Calculated properties

ordered Sn0.5Ge0.5 in Pmma, [100]–[010] shear strain: +2.25%
functional: GGA-PBE
remark: without LO-TO splitting
maximum zone-center phonon frequency (no LO-TO splitting): 219 1/cm

Sc2BN3 in Immm
functional: GGA-PBEsol
crystal density: 4.139 g/cm^3
avg. NN distance rNN: 1.961 angstrom
unit-cell edge length a: 2.872 angstrom
b: 4.597 angstrom
c-axis lattice parameter: 8.676 angstrom
average distance from the B site to its 6 nearest neighbors: 2.013 angstrom

YSc2In3N6 in C2/m
functional: HSE03
computed bandgap energy: 2.78 eV

CuSn4 in Ccce, (001) plane strained biaxially by +1%
functional: LDA
strain energy per atom: 1.860 meV atom⁻¹
direction-averaged in-plane stress σip (positive for tension): 1.303 GPa

Sn3Se2 in P21/m
functional: GGA-PBE
formation energy from the elements: -0.19 eV atom⁻¹

HfPtS2Te2, 2D slab, uniaxial ΔL/L0 = +2% along the in-plane direction orthogonal to a shortest lattice vector
functional: GGA-PBEsol
mean density of states in a window of roughly ±0.2 eV centred on EF: 0.260 states/eV per atom
strain energy per atom: 1.511 meV atom⁻¹
uniaxial stress (tension positive): 0.755 N/m

Ti5Al2C3 MAX phase, (10-10) plane strained biaxially by -1%
functional: GGA-PBEsol
mean density of states in a window of roughly ±0.2 eV centred on EF: 0.330 states/eV per atom
strain energy per atom: 2.962 meV atom⁻¹
direction-averaged in-plane stress σip (positive for tension): -3.746 GPa

TaNi3GeSi3 in Pm
functional: GGA-PBEsol
average distance from the Ta site to its 12 nearest neighbors: 2.761 angstrom

ordered W0.5Mo0.5O3, 2D slab, biaxial in-plane strain ε = +1%
functional: LDA
remark: doubtful
electron affinity (EA): 8.90 eV

Ba4Bi3 in I-43d, (111) plane strained biaxially by +1.5%
functional: r²SCAN
mean atomic volume: 44.0 Å³ per atom
experiment: unstrained Ba4Bi3 (I-43d): volume 41.94 Å³/atom (diffraction)

osbornite (titanium(III) nitride)
functional: GGA-PBE
mean density of states in a window of roughly ±0.2 eV centred on EF: 0.428 states/eV per atom
mean magnitude of the group velocity on the Fermi surface: 6.972 10⁵ m/s

anatase-type SnO2 in I41/amd
functional: SevenNet-0 (machine-learned potential)
bulk modulus B: 135 GPa
experiment: SnO2 (P42/mnm): bulk modulus 212.3 GPa (adiabatic)

Ti2CN in P4/mmm
functional: GGA-PBE
crystal density: 5.126 g/cm^3
avg. NN distance rNN: 2.144 angstrom
unit-cell edge length a: 3.032 angstrom
c-axis lattice parameter: 4.290 angstrom
average distance from the Ti site to its 6 nearest neighbors: 2.144 angstrom

LaCo2GeSi in I4mm, -1.5% biaxial strain in the (110) plane
functional: GGA-PBE
out-of-plane strain ε⊥ for the (110) orientation: 1.224 %

Li3Ag3F5Br in P3m1
functional: GGA-PBEsol
formation energy from the elements: -1.75 eV atom⁻¹

TiAg in Pm-3m
functional: WC
bulk modulus B: 132 GPa

lanthanum copper oxyselenide (LaCuOSe) in P4/nmm
functional: GGA-PBEsol
static dielectric constant κ: 20.2

Cu2PbGeO4 in P-3m1
functional: GGA-PBE
unit-cell edge length a: 3.462 angstrom
c-axis lattice parameter: 11.80 angstrom
crystal density: 6.382 g/cm^3
avg. NN distance rNN: 1.934 angstrom

potassium metatantalate (KTaO3) in Pm-3m, (001) plane strained biaxially by -0.8%
functional: GGA-PBEsol
remark: without LO-TO splitting
maximum zone-center phonon frequency (no LO-TO splitting): 562 1/cm
experiment: unstrained KTaO3 (Pm-3m): highest zone-centre phonon 546 cm⁻¹ (single crystal, 300 K, hyper-Raman scattering)

ordered InSe0.5S0.5 in P-6m2, ε = -1.5% along [11-20], all other strain components zero
functional: PBE+D3(BJ)
strain energy per atom: 1.437 meV atom⁻¹
uniaxial stress (+ tensile, − compressive): -1.066 GPa

Ta2NbVO10 in Pm, -1% biaxial strain in the (100) plane
functional: PET-OMat-S (machine-learned potential)
mean atomic volume: 13.7 Å³ per atom

SnGeSiSe6 in P2, -0.8% biaxial strain in the (100) plane
functional: GGA-PBEsol
distance from Ge to its farthest first-shell neighbor: 2.411 angstrom
out-of-plane strain ε⊥ for the (100) orientation: 1.082 %

NbRuCoAl in P4mm, (001) plane strained biaxially by -2.4%
functional: GGA-PBEsol
remark: doubtful
distance from Co to its farthest first-shell neighbor: 3.105 angstrom

InGaPSb in Cm, uniaxial [001] strain of -1.6%
functional: PET-OMat-S (machine-learned potential)
strain energy per atom: 1.163 meV atom⁻¹
uniaxial stress (+ tensile, − compressive): -0.801 GPa

AlB3N4 in P-6m2, at 4 GPa
functional: LDA
computed bandgap energy: 1.70 eV

Ta3Mo in P4/mmm, (001) plane strained biaxially by -1.5%
functional: EAM (force field)
strain energy per atom: 5.884 meV atom⁻¹
direction-averaged in-plane stress σip (positive for tension): -3.602 GPa

ordered SnS0.75Te0.25 in R-3m
functional: PET-OMAD-S (machine-learned potential)
mean atomic volume: 25.3 Å³ per atom

Zr2N2O in P1, -3% uniaxial strain along [001]
functional: GGA-PBE
distance from Zr to its farthest first-shell neighbor: 2.513 angstrom
average lateral strain: 0.734 %

ditantalum pentoxide (Ta2O5) in Pmmn
functional: GGA-PBE
unit-cell edge length a: 3.870 angstrom
b: 13.13 angstrom
c-axis lattice parameter: 3.905 angstrom
crystal density: 7.398 g/cm^3
avg. NN distance rNN: 1.923 angstrom
minimum distance from Ta to its nearest neighbors: 1.884 angstrom
experiment: Ta2O5 (α, orthorhombic (low)): density 8.3 g/cm³

InHgH2O2 in C2
functional: GGA-PBEsol
remark: doubtful
unit-cell edge length a: 8.395 angstrom

wurtzite indium monoantimonide in P63mc
functional: AM05
bulk modulus B: 41 GPa
experiment: InSb (F-43m): bulk modulus 48.1 GPa (single crystal, 0 K, ultrasonic pulses)

InAlPSb in P3m1
functional: PET-MAD-S 1.6 (machine-learned potential)
wavenumber of the lowest-lying optical phonon at the Brillouin zone centre (negative if imaginary): 51.48 1/cm